| Formula | Symmetry | System | experiment | Functional | Result |
|---|---|---|---|---|---|
| monoclinic Cd$_{2}$Pd | #12 | - | - | GGA-PBEsol | average volume per atom 17.6 Å³ per atom |
| monoclinic PdCaGe | #14 | - | - | MS0 | theoretical energy gap 0.00 eV |
| trigonal Bi$_{2}$PrZn$_{3}$ | #164 | +1.2% biaxial strain in the (0001) plane | - | r²SCAN | magnetic moment per atom 0.43 μB per atom |
| orthorhombic Ba$_{4}$AsI$_{5}$ | #71 | - | - | DD-r2SCANH | theoretical energy gap 2.74 eV |
| triclinic C$_{28}$H$_{24}$N$_{2}$O$_{4}$S$_{4}$ | #2 | at 1.5 GPa | - | HSEsol | electron effective mass 1.65 mₑ |
| triclinic C$_{9}$H$_{5}$F$_{3}$MoO$_{3}$ | #1 | at 2 GPa | C9H5F3MoO3 (P1) at ambient pressure: volume 12.06 Å³/atom (123 K, diffraction) | rVV10 | average volume per atom 10.6 Å³ per atom |
| tetragonal Sn$_{3}$Cd$_{2}$ZnO$_{6}$ | #99 | - | - | PBE0 | theoretical energy gap 1.68 eV |
| trigonal GaFeRbF$_{6}$ | #149 | - | - | MACE-MPA-0 (machine-learned potential) | Voigt–Reuss–Hill shear modulus 12.22 GPa; Hill Young's modulus E$_{H}$ 32.40 GPa; C$_{11}$ 64.01 GPa; C$_{12}$ 36.84 GPa; C$_{13}$ 15.01 GPa; C$_{33}$ 37.55 GPa |
| SnAsS3 | R-3 | - | - | r2SCAN+rVV10 | average volume per atom 25.4 Å³ per atom |
| monoclinic Be$_{2}$Br$_{3}$I | #8 | - | - | PBEsol+D3(BJ) | E$_{form}$ -1.16 eV/atom |
| orthorhombic GaHgZnV | #38 | - | - | HSE | density of states N(E) averaged over approximately E$_{F}$ ± 0.4 eV 0.261 states/eV per atom |
| tetragonal CoCdO$_{2}$ | #123 | - | - | GGA-PBEsol | longitudinal sound velocity v$_{l}$ (polycrystalline) 5.411 km/s; v$_{t}$ (polycrystal) 2.265 km/s; elastic Debye temperature θ$_{D}$ 339.5 K |